formula, symmetry, system, functional, computed minimum vertical band gap [eV], measured
C4O6, P21/c, -, DSH, 7.117, -
tetragonal BaMgBiF, "P4/nmm, tetragonal", -, HSE, 1.527, "band gap = 0.9 eV (LaOAgS-type (1111) tetragonal, powder, diffuse reflectance)"
MgBeHg2S4, I-42m, -, r²SCAN, 1.500, -
orthorhombic Cd₂HgZnSe₃S, "Pmm2, orthorhombic", -2.4% biaxial strain in the (001) plane, M06-SX, 1.252, -